DFT (PBE) run on Mo₂MnB₂ (space group P4/mbm) finished: average volume per atom = 11 Å3/atom
DFT (PBE) run on PrYAl₄ (space group F-43m) finished: average volume per atom = 21 Å3/atom
DFT (PBE) run on InAlO2 (space group R-3m) finished: average volume per atom = 12 Å3/atom
PET-OMAD-S (machine-learned potential) run on Cu₄In₃AlO₈ (space group P2/m), under uniaxial strain of +1% in the [001] direction finished: average volume per atom = 13 Å3/atom
DFT (PBEsol) run on rock-salt zirconium carbide finished: average volume per atom = 13 Å3/atom [experiment: volume 12.98 Å³/atom (298 K, diffraction)]
DFT (PBE) run on CoNiSi₄ (space group R-3m), +3% biaxial strain parallel to (10-10) finished: average volume per atom = 13 Å3/atom
MACE-MPA-0 (machine-learned potential) run on MgBe3O4 (space group P3m1) finished: average volume per atom = 8 Å3/atom
DFT (PBEsol) run on TaWCN (space group Pmm2) finished: average volume per atom = 11 Å3/atom
optB88-vdW run on Pb₂HfTiO₆ (space group I4mm), at 5 GPa finished: average volume per atom = 13 Å3/atom
LAK run on rock-salt germanium carbide, +1.5% biaxial strain parallel to (001) finished: average volume per atom = 11 Å3/atom
DFT (PBE) run on HfWO₄ (space group P2₁), +3% biaxial strain parallel to (001) finished: average volume per atom = 11 Å3/atom
PET-OMAD-S+D3(BJ) (machine-learned potential) run on ordered MoSe₀.₅Te₁.₅ (space group P3m1), -0.75% biaxial strain parallel to (0001) finished: average volume per atom = 22 Å3/atom